HSE06@PBE run on ordered ZrPtSe₀.₅S₃.₅, two-dimensional structure finished: calculated band gap = 1.67 eV
DFT (PBE) run on B20 manganese monosilicide (P2₁3), (001) facet, 4.5 Å thin film finished: net magnetic moment = 1.13 μB per atom
DFT (r2SCAN) run on NbSi3C4 (P3m1), neutral C vacancy (site 2 of 4), 32-atom cell finished: density of states within about 0.4 eV of the Fermi level = 0.302 states/eV per atom
DFT (PBE) run on CsAg2Cl2Br (P21/m) finished: mean electron effective mass = 0.47 electron masses
revPBE run on HfZrTiN3 (Imm2), (010) surface, 4.4 Å film (remark: doubtful: it includes the strain energy of another functional's geometry) finished: surface energy = 1.25 J/m²
DFT (PBE) run on MgPd₂PtN₃F₃ (Pm) finished: calculated band gap = 0.00 eV
rev-vdW-DF2 run on carbon (C) (R-3m), two-dimensional structure, 2 layers thick finished: cleavage energy = 0.39 J/m²
DFT-LDA run on ordered Ta₀.₅Nb₀.₅As₀.₅P₀.₅ (Imm2), (010) facet, 6.8 Å thin film (remark: doubtful: it includes the strain energy of another functional's geometry) finished: surface energy = 2.83 J/m²
DFT (r2SCAN) run on Co₂Ni₃Si₁₀ (Immm) finished: lattice constant a = 3.770 Å, lattice constant b = 5.339 Å, lattice constant c = 18.86 Å, density = 5.027 g/cm³, mean distance to the nearest neighbour = 2.297 Å, mean distance from Co to its 8 nearest neighbours = 2.297 Å
DFT (r2SCAN) run on ordered In₀.₅Al₀.₅N, (010)-oriented film, slab thickness of about 12 Å, indexed in the ordered cell, In atoms nearest the surface replaced with Y finished: ionization potential = 3.04 eV
hybrid DFT (HSE06) run on zinc blende aluminum antimonide, (110) facet, 17.4 Å thin film finished: ionization potential = 5.26 eV [lab value: ionisation energy = 5.22 eV ((110) face)]
SCAN run on GeS, sheet finished: electron affinity = 3.33 eV